First-principles data

Q: What does vdW-DF2 give for hexagonal Sc3In in P63/mmc?
A: The formation enthalpy is -0.21 eV/atom.

Task: estimate the BEEF-vdW result for CaV2O6 in C2/m.
Answer: formation enthalpy -2.65 eV/atom
In the lab, it shows a formation enthalpy of -2329 kJ/mol (298 K, Kubaschewski's thermochemical tables).

Q: What does rev-vdW-DF2 give for tetragonal CsAuI3 perovskite in I4/mmm?
A: The formation enthalpy is -0.73 eV/atom.

Q: What does HSE give for CaC2-type LuC$_{2}$ in I4/mmm?
A: The formation enthalpy is -0.16 eV/atom.
Measurements on LuC2 (I4/mmm) find a formation enthalpy of -117 kJ/mol (298 K).

Q: What does MS2 give for jadarite (NaLiHSiB$_{3}$O$_{8}$)?
A: The formation enthalpy is -2.38 eV/atom.

Task: estimate the PBE+U result for Ag2CrO4 in Pnma.
Answer: formation enthalpy -1.14 eV/atom
In experiments on it, the formation enthalpy is -731.74 kJ/mol, or -1.0834 eV/atom (298 K).

Q: What does r2SCAN, corrected for spin-orbit coupling give for tetragonal LaAgSb$_{2}$ (lanthanum silver antimonide) in P4/nmm?
A: The formation enthalpy is -0.85 eV/atom.

Q: What does r2SCANh give for orthorhombic ZnGeN2 in Pna21?
A: The formation enthalpy is -0.35 eV/atom.

Task: estimate the HSE result for skutterudite CoAs$_{3}$.
Answer: formation enthalpy -0.26 eV/atom

Task: estimate the MS2 result for CsCl-type LuPd in Pm-3m.
Answer: formation enthalpy -0.87 eV/atom

Task: estimate the revTPSS result for m-LaVO$_{4}$.
Answer: formation enthalpy -3.00 eV/atom

Task: estimate the PBE+D3 result for C15 PrPt$_{2}$.
Answer: formation enthalpy -1.00 eV/atom